DFT results

crystal; space group; measured; method; mean atomic volume [Å3/atom]
Ta2HfN4; C2/m, monoclinic; -; DFT-r2SCAN; 12.1
NiAs-type SnPt; -; volume 19.81 Å³/atom (diffraction); DFT-r2SCAN; 20.3